When Ge$_{5}$Se$_{7}$Sn$_{2}$ in R$\bar{3}$m, no. 166 (under biaxial strain of -1.5% in the (0001) plane) is calculated with HSE06 hybrid DFT, the calculated band gap is 0.00 eV.
When HfI$_{2}$Te$_{2}$ in P$\bar{1}$, no. 2 is calculated with GLLB-SC, the calculated band gap is 1.58 eV.
We ran rev-vdW-DF2 on C$_{2}$Cl$_{6}$CuO$_{6}$S$_{2}$ in P$\bar{1}$, no. 2 and found that its density of states within about 0.4 eV of the Fermi level is 0.282 states/eV per atom.
When Al$_{4}$BaS$_{7}$ in C2/c, no. 15 is calculated with HSE06 hybrid DFT, the calculated band gap is 3.89 eV.
When Cd$_{2}$HgS$_{3}$ in Imm2, no. 44 is calculated with GW (G₀W₀@HSE06), the calculated smallest direct gap is 1.697 eV.
When KLiNb2Se6 in R3 is calculated with DFT (PBEsol), the density is 4.123 g/cm³, the mean distance to the nearest neighbour is 2.561 Å, the lattice constant a is 6.372 Å, the lattice constant c is 24.24 Å and the mean distance from the Se site to its first shell of neighbours is 2.598 Å.
We ran DFT-LDA on Fe$_{2}$Ge$_{2}$Zr in I4/mmm, no. 139 (constrained to the Fe$_{2}$ZrSi$_{2}$ lattice) and found that its density of states within about 0.2 eV of the Fermi level is 0.797 states/eV per atom.
We ran SevenNet-l3i5 (machine-learned potential) on AuCu$_{2}$In$_{2}$NiZr$_{2}$ in P$\bar{4}$m2, no. 115 and found that its elastic constant C44 is 37.28 GPa, its Poisson's ratio (Hill average) is 0.391, its longitudinal speed of sound in a polycrystal is 3.899 km/s, its transverse speed of sound in a polycrystal is 1.647 km/s and its elastic Debye temperature is 214.5 K.
When CoRu2Ni3GeSi5 in P4mm is calculated with MACE-MPA-0 (machine-learned potential), the lowest optical phonon at the zone centre (negative if imaginary) is 65.92 cm⁻¹.
We ran HSE06 hybrid DFT on F$_{6}$Rb$_{3}$Sb in R3, no. 146 and found that its mean electron mass is 1.77 electron masses.
We ran AM05 on BHfIr$_{6}$Zr in F$\bar{4}$3m, no. 216 and found that its density of states within about 0.2 eV of the Fermi level is 0.390 states/eV per atom.
When Hf$_{2}$S$_{4}$Se$_{2}$Ti in Cm, no. 8 is calculated with HSE06+D3, the calculated band gap is 0.99 eV.
We ran DFT (PBEsol) on ordered Ga$_{0.2}$In$_{0.8}$As$_{0.2}$P$_{0.8}$ in R3m, no. 160 and found that its mean electron mass is 0.04 electron masses.
We ran MACE-MPA-0 (machine-learned potential) on ZrNiGe2 in P4/nmm and found that its elastic constant C44 is 93.00 GPa, its Poisson's ratio (Hill average) is 0.245, its longitudinal speed of sound in a polycrystal is 5.324 km/s, its transverse speed of sound in a polycrystal is 3.093 km/s and its elastic Debye temperature is 402.3 K.
When Br$_{6}$CaRbSb in P312, no. 149 is calculated with DFT (PBEsol), the energy of formation is -1.51 eV per atom.
When Cl$_{4}$MnSr in P2/m, no. 10 is calculated with r²SCAN+rVV10, the bulk modulus is 19 GPa.
We ran r2SCAN meta-GGA on CdSiO3 in P21/c (remark: doubtful) and found that its hole mass (harmonic mean over directions) is 3.633 m_e.
When Co$_{3}$IrTa$_{2}$ in R$\bar{3}$m, no. 166 is calculated with DFT-LDA, the net moment is 0.28 μB per atom.
We ran AM05 on Hg₂TlAlCl₄ in Cm (remark: doubtful: it relaxed to a cell whose proportions differ from the given one's by over 8%) and found that its hole mass (harmonic mean over directions) is 0.247 m_e.
We ran MACE-MPA-0 (machine-learned potential) on CuPd$_{2}$Sn in P4/mmm, no. 123 (remark: without LO-TO splitting) and found that its top optical phonon is 183 cm⁻¹.
We ran DFT (PBEsol) on ordered In$_{0.625}$Ga$_{0.375}$Bi in C2/m, no. 12 and found that its elastic Debye temperature is 134.4 K.
We ran r2SCAN meta-GGA on NpS in Pm-3m (remark: doubtful) and found that its elastic constant C11 is 60.59 GPa, its elastic constant C12 is 95.62 GPa and its elastic constant C44 is -20.40 GPa.
We ran DFT (PBEsol) on La4Ti3O12 in R-3 (-3% biaxial strain in the (11-20) plane) and found that its calculated smallest direct gap is 2.675 eV. Experimentally, unstrained La4Ti3O12 (R-3) has a band gap of 3.95 eV (powder, diffuse reflectance onset).
When BeLi$_{2}$SiTe$_{4}$ in I$\bar{4}$2m, no. 121 is calculated with r2SCAN meta-GGA, the calculated band gap is 1.11 eV.
When B$_{2}$BaO$_{6}$Sc in R$\bar{3}$, no. 148 (uniaxial ε_[1$\bar{1}$00] = +2%, ε$_{⊥}$ = 0) is calculated with r2SCAN meta-GGA (remark: doubtful: the cell may not be fully relaxed), the density of states within about 0.2 eV of the Fermi level is 0.514 states/eV per atom.
When HfSi$_{3}$Ti$_{2}$ in P$\bar{1}$, no. 2 is calculated with DFT (PBEsol), the volume is 15.3 Å³ per atom.
We ran r2SCAN meta-GGA on V2IrCo in R-3m (remark: not the ground state) and found that its net moment is 0.45 μB per atom.
We ran DFT (PBEsol) on LiTaTe$_{2}$ in P6$_{3}$/mmc, no. 194 and found that its density is 8.368 g/cm³, its mean distance to the nearest neighbour is 2.805 Å, its lattice constant a is 3.712 Å, its lattice constant c is 14.74 Å and its mean distance from the Te site to its 6 nearest neighbours is 2.826 Å.
When InPd$_{3}$Sn$_{2}$ in P6/mmm, no. 191 (P6/mmm configuration, 60% heteroatomic pairs) is calculated with revTPSS, the density of states within about 0.4 eV of the Fermi level is 0.365 states/eV per atom.
When InPdPrPt in P6$_{3}$mc, no. 186 is calculated with PBEsol+SOC, the density of states within about 0.2 eV of the Fermi level is 2.222 states/eV per atom, the largest spin moment on one atom is 1.848 μB and the largest orbital moment on one atom, in size is 1.673 μB.
When CaTaNO₂ in Imma is calculated with r2SCAN meta-GGA, the hole mass (harmonic mean over directions) is 0.343 m_e.
We ran BEEF-vdW on Se$_{3}$Ti$_{2}$ in R$\bar{3}$m, no. 166 (under uniaxial strain of +1% in the [11$\bar{2}$0] direction) and found that its density of states within about 0.2 eV of the Fermi level is 1.011 states/eV per atom, its energy relative to the unstrained cell is 0.288 meV/atom and its uniaxial stress, positive in tension is 0.813 GPa.